Q: What does LAK give for Si2CGe (space group P3m1) (-2.4% uniaxial strain along [0001])?
A: The volume per atom is 15 A^3/atom.

Task: estimate the PET-MAD-S 1.6 (machine-learned potential) result for NaCuSe (space group P4/nmm) (+1.2% uniaxial strain along [110]).
Answer: volume per atom 19 A^3/atom
In experiments on unstrained NaCuSe (P4/nmm), the volume is 19.11 Å³/atom (diffraction).

Task: estimate the PET-MAD-S 1.6+D3(BJ) (machine-learned potential) result for VTaO5 (space group No. 107) (at 4 GPa).
Answer: volume per atom 16 A^3/atom
Measurements on VTaO5 (Pnma) at ambient pressure find a volume of 16.19 Å³/atom (diffraction).

Q: What does SevenNet-0 (machine-learned potential) give for Pt2ZrY (space group No. 38)?
A: The volume per atom is 21 A^3/atom.

Task: estimate the PBEsol result for Ti2TaVSi4 (space group Pmmm) (+2.4% uniaxial strain along [100]).
Answer: volume per atom 14 A^3/atom

Task: estimate the r²SCAN+rVV10 result for TiZrPb2O6 (space group No. 25).
Answer: volume per atom 14 A^3/atom

Q: What does MACE-MPA-0 (machine-learned potential) give for Sc2MnMg (space group No. 25) (at 8 GPa)?
A: The volume per atom is 18 A^3/atom.

Q: What does PBEsol give for ordered Ga0.75Al0.25As (space group No. 160) (+1.5% uniaxial strain along [1-100])?
A: The volume per atom is 23 A^3/atom.

Task: estimate the MACE-MPA-0 (machine-learned potential) result for Ni5Pt (space group No. 10) (+2.25% uniaxial strain along [010]).
Answer: volume per atom 12 A^3/atom

Q: What does rVV10 give for NbTe2 (space group R3m)?
A: The volume per atom is 28 A^3/atom.
Experiment gives NbTe2 (C2/m) a volume of 26.20 Å³/atom (diffraction).

Q: What does r2SCAN give for LiGa3 (space group Pm-3m)?
A: The volume per atom is 16 A^3/atom.

Task: estimate the LDA result for 1T-PtS2 (remark: doubtful: it relaxed to a cell whose proportions differ from the given one's by over 8%).
Answer: volume per atom 16 A^3/atom
In experiments on PtS2 (P-3m1), the volume is 18.26 Å³/atom (diffraction).

Task: estimate the r2SCAN result for ZrAg5Sn2 (space group Pmm2) (+2% biaxial strain in the (100) plane).
Answer: volume per atom 20 A^3/atom

Q: What does PBEsol give for CrBe2 (space group No. 227) (at 9 GPa)?
A: The volume per atom is 8 A^3/atom.

Q: What does PET-MAD-S 1.6+D3(BJ) (machine-learned potential) give for PbMg3S4 (space group R3m) (at 3 GPa)?
A: The volume per atom is 24 A^3/atom.

Task: estimate the LAK result for RuSi2 (space group No. 225).
Answer: volume per atom 15 A^3/atom

Task: estimate the SevenNet-l3i5 (machine-learned potential) result for ZrGeTe4 (space group Cmc21).
Answer: volume per atom 32 A^3/atom
In experiments on ZrGeTe4 (Cmc21), the volume is 29.04 Å³/atom (150 K, diffraction).

Task: estimate the PBE+D3(BJ) result for BiAgPCl (space group No. 31).
Answer: volume per atom 23 A^3/atom

Task: estimate the PBE result for orthorhombic SrH2 (-1.2% biaxial strain in the (001) plane).
Answer: volume per atom 15 A^3/atom
As measured, unstrained SrH2 (Pnma) has a volume of 14.93 Å³/atom (293 K, diffraction).

Q: What does PET-OMat-S (machine-learned potential) give for Co2PtSi3 (space group No. 123)?
A: The volume per atom is 12 A^3/atom.

Task: estimate the PBEsol result for SnAgNi2 (space group No. 225) (+1.6% biaxial strain in the (111) plane).
Answer: volume per atom 14 A^3/atom

Q: What does MACE-MPA-0 (machine-learned potential) give for FeAu (space group No. 166)?
A: The volume per atom is 15 A^3/atom.

Q: What does PBE give for ordered Cd0.4Zn0.6O (space group No. 160)?
A: The volume per atom is 14 A^3/atom.

Task: estimate the PET-OMat-S (machine-learned potential) result for InB2Sb2As (space group Imm2).
Answer: volume per atom 21 A^3/atom